HSE06 gives Hf on the Y site in YP5 in P2_1/m (substituted fraction x = 1/6) a theoretical largest spacing between adjacent energy levels near the Fermi level of 0.638 eV and a theoretical occupied-unoccupied gap of 0.000 eV.
PBEsol+D3(BJ) predicts that the (11-20) face of Sr3NBi in P6_3/mmc (10.9-Å-thick slab) (remark: doubtful: it includes the strain energy of another functional's geometry) has a surface energy per unit area of 1.06 J/m².
LDA predicts that Sb on the Se site in MgZn2SSe2 in I-4m2 (substituted fraction x = 1/10) has a cell spin magnetic moment of 1 Bohr magnetons and a largest atomic spin magnetic moment of 0.248 Bohr magnetons.
HSE06 gives the (1 0 0) face of BaIr2As2 in I4/mmm (6.1-Å-thick slab) an electronic DOS in a window of about ±0.2 eV centered on the Fermi energy of 0.285 states/eV per atom.
HSE06 gives the neutral Hg vacancy (site 1 of 2) in ordered Cd0.2Hg0.4Zn0.4Te in Cm (30-atom supercell, referenced to the pure elements) (remark: doubtful: it includes the strain energy of another functional's geometry) a defect formation enthalpy ΔH_f of 2.13 eV.
LDA gives Cs2GeBr5I in I4mm an effective mass of electrons of 0.31 m_e.
Stillinger-Weber (force field) predicts that ordered Cd0.4Hg0.4Zn0.2S in Cm has a bulk modulus B of 66 GPa.
HSE06 predicts that the (100) surface of TiRhSi in Pnma (9.3 Å film) has an electronic DOS in a window of about ±0.2 eV centered on the Fermi energy of 0.364 states/eV per atom.
WC gives CdMgHg2S3Se in Pm (remark: doubtful: it includes the strain energy of another functional's geometry) a ΔH_f of -0.59 eV/atom.
HSE06+D3(BJ) gives Sb on the Te site (site 3 of 3) in ordered PtSe1.4Te0.6 in P1 (substituted fraction x = 1/6) an electronic DOS in a window of about ±0.4 eV centered on the Fermi energy of 0.142 states/eV per atom.
TPSS gives Si substituting for As in Cs2Sr2PAs in P4mm (25% Si) a cell spin magnetic moment of 1 Bohr magnetons.
PBEsol gives ordered Ga0.5Al0.25In0.25P0.75As0.25 in Cm a bulk modulus B of 76 GPa.
r2SCAN gives Pb substituting for Sn in Cu2CdSnS2Se2 in C2 (1 in 4) a lattice parameter a of 12.58 Å, a unit cell dimension b of 5.726 Å, a unit-cell parameter c of 5.737 Å, an average distance from the dopant site to its 4 nearest neighbors of 2.645 Å and a relative change in volume per atom of 1.057 %.
LDA predicts that Si on the B site in AlBAs2 in P-4m2 (substituted fraction x = 1/8) has a theoretical largest spacing between adjacent energy levels near the Fermi level of 0.455 eV and a theoretical occupied-unoccupied gap of 0.000 eV.
optB88-vdW predicts that the neutral Se vacancy (next to 2 Ta and 1 W) in TaWSe4 in Pmma (simulation box of 24 atoms) (remark: doubtful: the average over energy may be far from the value at the Fermi level itself, and can even change the other way) has an electronic DOS in a window of about ±0.4 eV centered on the Fermi energy of 0.364 states/eV per atom.
r2SCAN gives a neutral La antisite on the Tl site (site 1 of 2) in LaScTl2Se4 in P2/m (simulation box of 32 atoms) (remark: doubtful: the moment doesn't fit the electron count, so bands are partly filled on this k-mesh) a cell spin magnetic moment of 0.530 Bohr magnetons and a largest atomic spin magnetic moment of 0.266 Bohr magnetons.
r2SCAN+D3(BJ) predicts that the neutral Ta vacancy (site 2 of 2) in Ta4VN5 in P-6m2 (simulation box of 40 atoms) has an electronic DOS in a window of about ±0.4 eV centered on the Fermi energy of 0.155 states/eV per atom, a spin polarisation in the vicinity of the Fermi level of 9.25 %, a cell spin magnetic moment of 1.134 Bohr magnetons and a largest atomic spin magnetic moment of 0.393 Bohr magnetons.
PET-MAD-S 1.6 (machine-learned potential) gives the neutral Sc vacancy in ScHf4N4 in I4/m (36-atom supercell, referenced to the pure elements) a defect formation enthalpy ΔH_f of 3.18 eV.
HSE12s predicts that the (1 0 0) face of ZrSi2 in Cmcm (5.5-Å-thick slab) (remark: doubtful: it includes the strain energy of another functional's geometry) has a surface energy per unit area of 2.22 J/m².
HSE06 predicts that a neutral Na interstitial in Na2Te3Mo3O16 in C2 (simulation box of 24 atoms) has a theoretical largest spacing between adjacent energy levels near the Fermi level of 2.263 eV, a theoretical occupied-unoccupied gap of 1.516 eV and a cell spin magnetic moment of 1 Bohr magnetons. Experimentally, undoped Na2Te3Mo3O16 (C2) has a band gap of 2.95 eV.
HSE06 gives the neutral Mo vacancy (site 4 of 5) in WMo8Pt3 in P2/m (simulation box of 24 atoms) an electronic DOS in a window of about ±0.4 eV centered on the Fermi energy of 0.690 states/eV per atom.
LDA predicts that a two-dimensional crystal of ScTl5S4 in C2/m (1-layer-thick film) (remark: doubtful: it includes the strain energy of another functional's geometry) has a ΔH_f of -0.72 eV/atom.
r2SCAN gives the (1 1 0) face of Ir3Rh5 in P4/mmm (5.7-Å-thick slab) an E_vac − E_F of 5.12 eV.
r2SCAN+rVV10 gives the (11-20) surface of MgLaPdAg in R3m (7.0 Å film) (remark: doubtful: it includes the strain energy of another functional's geometry) a surface energy per unit area of 1.10 J/m².
r2SCAN predicts that a neutral Te interstitial in BaCuCrTe3 in P2_1/m (simulation box of 24 atoms) has a maximum host-atom displacement of 0.572 Å.
r2SCAN predicts that a neutral La antisite on the Hf site in LaHfRh2 in P4/mmm (simulation box of 32 atoms) has a mean radial displacement of the defect's first coordination shell (positive outward) of 0.138 Å and a maximum host-atom displacement of 0.144 Å.
r2SCAN gives a (110) surface slab of TiMoGe4 (~8 Å thick, indexed on the ordered crystal's axes, outermost Ge replaced by Al) an E_vac − E_F of 4.21 eV.
HSE06 gives the (0 0 1) face of Te in Pm-3m (13.0-Å-thick slab) a theoretical energy band gap of 0.00 eV. Measurements on bulk Te (P3121) find a band gap of 0.34 eV (crystalline Te).
vdW-DF-C09 gives the (10-10) face of La3CoAl3Sn2 in P-62m (6.4-Å-thick slab) (remark: doubtful: it includes the strain energy of another functional's geometry) a surface energy per unit area of 1.16 J/m².
r2SCAN gives the neutral Cd vacancy (site 4 of 5) in PbCd5S3Te3 in Cm (36-atom supercell, referenced to the pure elements) (remark: doubtful) a defect formation enthalpy ΔH_f of 2.50 eV.
HSE06 predicts that CoNiCu5 in C2/c (remark: doubtful: it includes the strain energy of another functional's geometry) has a ΔH_f of 0.05 eV/atom.
HISS predicts that the (11-20) face of Nb4AlSiC2 in P-6m2 (6.3-Å-thick slab) has a theoretical energy band gap of 0.00 eV.